Calculated properties

ZrTiSe$_{4}$ (space group #13) by r2SCAN+rVV10 -> frequency of the lowest Γ-point optical mode 61 cm⁻¹, wavenumber of the highest vibrational mode at the Brillouin zone center with TO–LO splitting 290 cm⁻¹
ZrGeTe$_{4}$ (space group #36) by a calculation of effective masses (r2SCAN on HSE06+D3's structure, without spin-orbit coupling) -> mean hole effective mass m$_{h}$* 0.51 m_e, electron effective mass for density of states calculations 0.63 m_e, minimum directional electron effective mass 0.31 m_e, maximum directional electron effective mass 0.41 m_e, energy separation to the next conduction band at the CBM 0.00 eV, density of states effective mass of holes m$_{dh}$ 0.60 m_e
Sc3Ta2N6 (space group C2/m) by DFT-PBEsol -> magnetic moment 0.00 Bohr magnetons per atom
TlBr (space group #63) by a calculation of masses (PBEsol's bands fitted to HSE06's, with spin-orbit coupling) -> assured conduction-band density of states effective mass at the HSE06 level 0.52 m_e
AlSeBr (space group #31) by r2SCAN+D4 -> static k value 5.9
SnGeSe$_{3}$ (space group #36) by r2SCAN+rVV10 -> frequency of the lowest Γ-point optical mode 15 cm⁻¹, wavenumber of the highest vibrational mode at the Brillouin zone center with TO–LO splitting 309 cm⁻¹
LiCuSb (space group #186) by DFT-r2SCAN -> formation energy from the elements -0.31 eV atom⁻¹
Ca4PBr5 (space group C2/m) by r2SCAN+rVV10 -> calculated minimum direct band gap 2.35 eV
Y$_{2}$Ge$_{2}$O$_{7}$ (space group #227), temperature: 300 by Boltzmann equation in PET-MAD, on a structure that the potential relaxed and DFT didn't -> fractional contribution of the wave-like channel to κ$_{ph}$ at room temperature from the BTE using a machine-learning potential (MLP) 8 %, relative contribution of four-phonon processes to the scattering of heat-carrying modes at room temperature, from the Boltzmann transport equation with a machine-learned potential 8 %, phonon mean free path at which the normalized cumulative κ$_{L}$ reaches 0.5 (BTE with an MLFF, T = 300 K) 46.4 nm
NiBe (space group #221) by DFT-PBEsol -> phonon-limited resistivity along the most conductive direction at room temperature 6.54 uOhm cm, resistivity anisotropy ρ$_{max}$/ρ$_{min}$ 1.00, phonon-limited electrical resistivity at 77 K from the Ziman formula 0.53 uOhm cm, phonon-limited temperature coefficient of resistivity α (300 K) 0.45 % per K, Drude relaxation time at room temperature 17.5 fs, unscreened plasma energy ħω_p calculated with the PBEsol functional 6.54 eV
Ba5Cu42P10 (space group P4/mmm), wavelength: 800, thickness: 10 by DFT-r2SCAN -> CIELAB b* 9, C*$_{ab}$ 11, total solar absorptance of a smooth, flat surface 33 %, visible light transmission (VLT) at 10 nm film thickness 52 %, spectral bandwidth of optical hyperbolicity 0.00 eV, ΔR between polarizations at 800 nm 3 points
Zr2TiGeO8 (space group I-4) by DFT-r2SCAN -> ρ$_{calc}$ 5.62 g/cc, E$_{compound}$ − E$_{competing}$ phases -1 meV per atom, E$_{coh}$ 6.72 eV atom⁻¹
Hg3Ta2O2F8 (space group C2/m) by r2SCAN+rVV10 with independent particles and HSE06's gap, at long wavelengths -> long-wavelength birefringence in the independent-particle approximation 0.498, static refractive index in the independent-particle approximation 1.92
Au$_{2}$Ga$_{2}$Sb (space group #139), wavelength: 633, thickness: 10 by PBEsol, from the optical spectrum -> ω$_{p}$,intra 7.31 eV
LuAu3 (space group Pmmn) by DFT-r2SCAN -> ρ$_{calc}$ 16.71 g/cc, E$_{compound}$ − E$_{competing}$ phases -8 meV per atom, E$_{coh}$ 4.39 eV atom⁻¹, D(E$_{F}$) 0.33 per eV per atom
Cs$_{2}$RbYF$_{6}$ (space group #2) by DFT-r2SCAN -> volume per atom 22.2 Å³/atom; vs measured: Cs2RbYF6 (Fm-3m): volume = 22.29 Å³/atom (diffraction)
TlSr$_{2}$SbO$_{6}$ (space group #148) by DFT-r2SCAN -> formation energy from the elements -2.12 eV atom⁻¹
BeICl (space group #55) by r2SCAN+rVV10 -> volume per atom 30.1 Å³/atom
CaPdP (space group #187) by DFT-r2SCAN -> magnetic moment 0.00 Bohr magnetons per atom
R-Nb$_{2}$O$_{5}$ (space group #12) by DFT-r2SCAN -> ρ$_{calc}$ 4.50 g/cc, E$_{compound}$ − E$_{competing}$ phases 8 meV per atom, E$_{coh}$ 6.75 eV atom⁻¹; vs measured: Nb2O5 (phase not stated): density = 4.55 g/cm³, cohesive energy = 6.79 eV per atom
rhombohedral SbI3 (space group R-3) by r2SCAN+D3 -> electron effective mass 1.10 m_e
padmaite (BiPdSe) by anisotropic Eliashberg theory in PBEsol -> critical temperature within the anisotropic Migdal–Eliashberg formalism 0.2 K; vs measured: superconducting temperature = 1 K
TaNbSe (space group #129) by r2SCAN+D4 -> formation energy from the elements -0.62 eV atom⁻¹
hexagonal LaBr$_{3}$ (space group #176) by time-dependent LDA -> TDDFT principal electron energy-loss peak position 25.0 eV
Pb$_{2}$SnF$_{6}$ (space group #139) by r2SCAN+rVV10 -> calculated band-gap energy 3.63 eV
GeCN$_{2}$ (space group #166) by r2SCAN+D4, averaged at 300 K -> mean hole effective mass m$_{h}$* 0.37 m_e
LiLaBiAs (space group #129) by DFT-PBEsol -> ρ$_{calc}$ 7.41 g/cc, D(E$_{F}$) 0.13 per eV per atom
K$_{3}$CuO (space group #221) by DFT-r2SCAN -> volume per atom 29.2 Å³/atom
Rb$_{2}$PbF$_{6}$ (space group #159) by DFT-r2SCAN -> static k value 6.8
NaBiTi$_{2}$O$_{6}$ (space group #7) by DFT-r2SCAN (remark: without LO-TO splitting) -> highest-frequency Γ mode without LO–TO splitting 845 cm⁻¹
Th$_{2}$Hg (space group #140) by DFT-r2SCAN -> logarithmic moment ω$_{log}$ of the Eliashberg spectral function at the r2SCAN level 7.4 meV, clean-limit London penetration depth (r2SCAN) 63 nm, clean-limit coherence length (r2SCAN) 294 nm, relative spread of the superconducting gap Δ$_{k}$ across the Fermi surface in r2SCAN 35 %, electron–phonon coupling constant times mean square phonon energy 41 meV²
Rb2Na3(CN2)2(N3) (space group Fmmm) by DFT-PBEsol -> ρ$_{calc}$ 2.88 g/cc